Calculated properties

hybrid DFT (HSE06) run on Rb3BiNp2Se6 (C2/m) finished: calculated band gap = 2.14 eV
DFT (r2SCAN) run on rubidium tetrafluoroaluminate (RbAlF4) (P4/mmm) finished: distance to the next valence band = 0.00 eV
DFT (r2SCAN) run on Mg4Rh5V (P4/mmm) finished: plasma frequency = 4.15 eV, rms Fermi velocity = 4.33 ×10⁵ m/s, resistivity times mean free path = 13.8 ×10⁻¹⁶ Ω m², lowest plasma frequency = 2.97 eV, highest plasma frequency = 4.63 eV, resistivity times mean free path along best axis = 11.3 ×10⁻¹⁶ Ω m²
DFT (r2SCAN) run on copper iron selenide (CuFeSe2) (P-42m) finished: mean Bader charge (Cu) = 0.39 e, mean Bader charge (Fe) = 1.00 e, mean Bader charge (Se) = -0.69 e
r2SCAN+rVV10 run on Ga2NaTe4Tl (I422) finished: hole mass (in the ab plane) = 0.53 m_e, hole mass (along c) = 1.2 m_e
r2SCAN+rVV10 run on AuBaBiPtSb (P2_1/m) finished: states at Fermi level with spin-orbit coupling = 0.29 per eV per atom
r2SCAN+rVV10 run on Ca2GaGeP (P2_1/m) finished: hydrostatic bulk modulus = 41.1 GPa
hybrid DFT (HSE06) run on AgAu2Bi (P4/mmm) finished: calculated band gap = 0.00 eV
DFT (r2SCAN) run on AuHK (C2/m) finished: distance to the next valence band = 1.87 eV
DFT (r2SCAN) run on AlVMoO7 (Pnma) finished: distance to the next valence band = 0.00 eV
r2SCAN+U run on Mn2O9PuSr3 (C2/m) finished: hole mass (along b) = 1.5 m_e
DFT (r2SCAN) run on NZnZr2 (R-3m) finished: interband ε2 (3 eV) = 11, interband ε2 (5 eV) = 6.9
DFT (r2SCAN) run on In7Y (Fm-3m) finished: unscreened plasma energy of free electrons = 6.49 eV, lowest plasmon = 11.65 eV, plasmonic quality −ε1/ε2 at 633 nm = 1.5, sunlight absorbed by an opaque piece = 17 %, daylight through a 10 nm film = 17 %, mean interband ε2 from 800 to 2500 nm = 77
r2SCAN+rVV10 run on BaBi4Mg6 (I4/mmm) finished: resistivity times mean free path along worst axis = 30.4 ×10⁻¹⁶ Ω m²
DFT (r2SCAN) run on Zn3(PO4)2 (P21/c) finished: elastic constant (C11) = 180 GPa, elastic constant (C12) = 84.0 GPa, elastic constant (C13) = 35.1 GPa, elastic constant (C22) = 137 GPa, elastic constant (C23) = 71.8 GPa, elastic constant (C33) = 123 GPa
r2SCAN+rVV10 run on rock-salt yttrium monotelluride finished: bulk modulus = 69 GPa; vs expt.: bulk modulus 67 GPa (powder, high-pressure energy-dispersive XRD)